Simulation summary

With evGW@r2SCAN, we obtain for Pb2HfSnO6 (space group P4/mmm) a theoretical band gap E$_{g}$ of 2.8 eV.
Calculations on Bi$_{3}$La$_{4}$Te (space group P2/c) ((100)-plane biaxial strain: +1%, cell clamped out of plane) with HISS yield a density of electronic states g(E) within roughly 0.4 eV on either side of the Fermi level of 0.269 states/eV per atom, a strain energy of 2.732 meV/atom and a mean in-plane normal stress in the tension-positive convention of 1.194 GPa.
Calculations on Ag$_{3}$Ca$_{3}$SbP$_{2}$ (space group P$\bar{6}$) with r²SCAN yield a volume of 22 Å³/atom.
Calculations on Au$_{2}$Li$_{7}$ (space group P$\bar{3}$1m) with PBEsol yield a lowest optical phonon frequency at Γ (imaginary shown as negative) of 59.87 cm^-1.
With LDA, we obtain for Ir$_{6}$TiNb (space group P$\bar{6}$m2) (remark: doubtful: it includes the strain energy of another functional's geometry) a formation energy of -0.6 eV per atom.
With PBEsol, we obtain for InLu$_{3}$O$_{6}$ (space group R$\bar{3}$) a m$_{e}$* of 0.38 m₀.
With LDA, we obtain for Bi$_{6}$AgCo (space group R$\bar{3}$) a volume of 26 Å³/atom.
With r2SCAN+D4, we obtain for CBr$_{4}$N$_{2}$S$_{3}$ (space group Pna2$_{1}$) (remark: doubtful) a harmonic average of the effective mass of holes over crystal directions of 3.150 m₀.
With HSE06, we obtain for ZnCuPtSr (space group R3m) (remark: without LO-TO splitting) a highest optical phonon frequency at Γ of 210 cm^-1.
With PBEsol, we obtain for CoU$_{2}$S$_{5}$ (space group C2/c) ((001) biaxial strain, ε = +1.5%) a density of electronic states g(E) within roughly 0.4 eV on either side of the Fermi level of 1.435 states/eV per atom, a near-E$_{F}$ spin polarization of 64.64 %, a maximum local spin moment of 1.551 Bohr magnetons, a strain energy of 3.161 meV/atom and a mean in-plane normal stress in the tension-positive convention of 1.344 GPa.
With LDA, we obtain for Mg$_{2}$SeS (space group P$\bar{4}$m2) (uniaxially strained by -3% along [100]) (remark: doubtful) a harmonic average of the effective mass of holes over crystal directions of 0.816 m₀.
With PBEsol, we obtain for TaPtSi (space group P-62m) a formation energy of -0.7 eV per atom.
With r²SCAN, we obtain for Mn$_{2}$CaAs$_{2}$ (space group P$\bar{3}$m1) (remark: not the ground state) a net magnetization of 2.0 Bohr magnetons per atom.
With HSE06, we obtain for Co$_{2}$SiGe (space group P2$_{1}$) (in the Ru$_{2}$SiGe lattice) a density of electronic states g(E) within roughly 0.2 eV on either side of the Fermi level of 0.159 states/eV per atom.
With BEEF-vdW, we obtain for Sn$_{3}$Pt$_{2}$ (space group P2$_{1}$/m) a volume of 24 Å³/atom. In experiments on Sn3Pt2 (P63/mmc), the volume is 21.08 Å³/atom (diffraction).
With PBEsol, we obtain for Ir$_{5}$TaV$_{4}$ (space group P4/mmm) a theoretical band gap E$_{g}$ of 0.0 eV.
Calculations on Fe$_{2}$WCSn (space group P4/mmm) (in the Fe$_{2}$CrCSn lattice) with WC yield a density of electronic states g(E) within roughly 0.2 eV on either side of the Fermi level of 0.653 states/eV per atom, a near-E$_{F}$ spin polarization of -27.86 % and a maximum local spin moment of 1.636 Bohr magnetons.
With PBEsol+SOC, we obtain for BaCa2Sn4 (space group Immm) a density of electronic states g(E) within roughly 0.2 eV on either side of the Fermi level of 0.475 states/eV per atom.
With HSE06, we obtain for Al$_{4}$B$_{3}$P$_{3}$As$_{4}$ (space group R3m) (+1.5% strain along [0001], no Poisson relaxation) a theoretical band gap E$_{g}$ of 1.1 eV.
Calculations on C6H2F4O2 (space group P21/c) with HSE06+D3 yield a theoretical band gap E$_{g}$ of 4.3 eV.
With mBEEF, we obtain for HgCd$_{3}$Se$_{4}$ (space group Pmm2) a theoretical minimum direct energy gap of 0.659 eV.
With PBEsol, we obtain for CsH$_{3}$Cd$_{2}$S$_{2}$O$_{10}$ (space group C2/m) (in the CsH$_{3}$Cu$_{2}$S$_{2}$O$_{10}$ lattice) a compression modulus of 33 GPa.
Calculations on cubic inverse perovskite Ca$_{3}$GeO with LAK yield a median optical excitation energy of 2.410 eV.
Calculations on PbInTi$_{4}$N$_{2}$ (space group P$\bar{6}$m2) ((0001) biaxial strain, ε = -2.4%) with LDA yield a density of electronic states g(E) within roughly 0.2 eV on either side of the Fermi level of 0.665 states/eV per atom.
Calculations on Al$_{3}$Ag$_{2}$Y$_{2}$ (space group C2/m) with PET-OMat-S (machine-learned potential) yield a volume of 21 Å³/atom.
With r2SCAN+D3(BJ), we obtain for C$_{4}$H$_{6}$ (space group C2/m) a formation energy of 0.0 eV per atom.
With evGW0@r2SCAN, we obtain for 2H-CuYO$_{2}$ ((10$\bar{1}$0) biaxial strain, ε = +2.4%) a theoretical band gap E$_{g}$ of 3.9 eV. Experiment gives unstrained CuYO2 (phase not stated) an optical gap of 3.5 eV.
Calculations on Ge4SSeSn4Te6 (space group P-1, no. 2) with r²SCAN yield a longest S bond length in the first coordination shell of 3.165 angstrom.
Calculations on InSiTe3 (space group P-31m) with r²SCAN yield an absorption edge at α = 10 μm⁻¹ of 1.590 eV, a reflectance R at λ = 589 nm of 37.38 %, a real part of the complex refractive index at 589 nm of 3.927, an extinction coefficient at 589 nm of 0.900, a real part of the complex refractive index at 193 nm of 1.358 and an extinction coefficient at 193 nm of 2.608.
Calculations on Ir$_{6}$VSc (space group P4/mmm) with PBEsol yield a volume of 14 Å³/atom.
With HSE06+D3, we obtain for Ga$_{2}$InTeSe$_{2}$ (space group P3m1) ((0001) biaxial strain, ε = -2%) a theoretical band gap E$_{g}$ of 1.4 eV.
Calculations on Ru$_{3}$FeCa$_{2}$Si$_{2}$P$_{2}$ (space group Ima2) with WC (remark: doubtful: it includes the strain energy of another functional's geometry) yield a formation energy of -0.8 eV per atom.